{"compound": "hexagonal NbLiO2", "space_group": "P6_3/mmc", "system": "+0.5% biaxial strain in the (0001) plane", "method": "GW (G₀W₀@PBE)", "computed smallest direct gap [eV]": 2.374}
{"compound": "α-GeSe", "space_group": "Pnma", "system": "-1.5% uniaxial strain along [001]", "method": "LDA (VWN)", "computed smallest direct gap [eV]": 0.758, "measured": "unstrained GeSe (Pnma): smallest direct gap 1.15 eV (single crystal, room-temperature absorption)"}
{"compound": "orthorhombic Sn2BiKO6", "space_group": "Amm2", "method": "HSE06@PBE", "computed smallest direct gap [eV]": 3.918}
{"compound": "PbSb2O6", "space_group": "P-31m", "system": "+1.5% biaxial strain in the (11-20) plane", "method": "r²SCAN0", "computed smallest direct gap [eV]": 4.719}
{"compound": "monoclinic GaScO3", "space_group": "C2/m", "system": "+2.25% shear strain between [001] and [010]", "method": "PBEsol", "computed smallest direct gap [eV]": 3.432}
{"compound": "trigonal In3P2As", "space_group": "P3m1", "system": "-1% biaxial strain in the (0001) plane", "method": "HSE06", "computed smallest direct gap [eV]": 1.006}
{"compound": "tetragonal Ca2BaPAs", "space_group": "P4mm", "system": "+1.6% biaxial strain in the (100) plane, other dimensions held", "method": "r²SCAN", "computed smallest direct gap [eV]": 2.129}
{"compound": "trigonal Al4TeSe2S", "space_group": "P3m1", "system": "-1.5% biaxial strain in the (0001) plane", "method": "SCAN", "computed smallest direct gap [eV]": 1.800}
{"compound": "monoclinic NbTaLi2O6", "space_group": "C2/m", "method": "r²SCAN0", "computed smallest direct gap [eV]": 6.270}
{"compound": "zircon-type VLuO4", "system": "+4.5% uniaxial strain along [001]", "method": "PBEsol", "computed smallest direct gap [eV]": 2.731, "measured": "VLuO4 (I41/amd): optical gap 3.76 eV (at an unstated temperature, by optical absorption, on a single crystal)"}
{"compound": "triclinic HfSi2GeO8", "space_group": "P-1", "system": "at 12 GPa", "method": "r²SCANh", "computed smallest direct gap [eV]": 4.705}
{"compound": "trigonal ZnMgO2", "space_group": "P3m1", "method": "GW (G₀W₀@LDA)", "computed smallest direct gap [eV]": 3.696, "measured": "ZnMgO2 (alloy, P63mc): band gap 4.5 eV (film)"}
{"compound": "W4S5Se3", "space_group": "Cm", "system": "Cm order with 50% unlike pairs", "method": "GFN1-xTB (tight binding)", "remark": "doubtful: it relaxed to a cell whose proportions differ from the given one's by over 8%", "computed smallest direct gap [eV]": 1.792}
{"compound": "rhombohedral SiGe", "space_group": "R-3m", "method": "HSE06", "computed smallest direct gap [eV]": 1.625}
{"compound": "β-Si3N4", "space_group": "P6_3/m", "system": "-3% uniaxial strain along [1-100]", "method": "r²SCAN", "computed smallest direct gap [eV]": 5.124, "measured": "unstrained Si3N4 (γ, spinel, Fd-3m): band gap 5.05 eV (direct)"}
{"compound": "rhombohedral SnTi2BaO6", "space_group": "R32", "system": "at 6 GPa", "method": "PBE", "computed smallest direct gap [eV]": 1.478}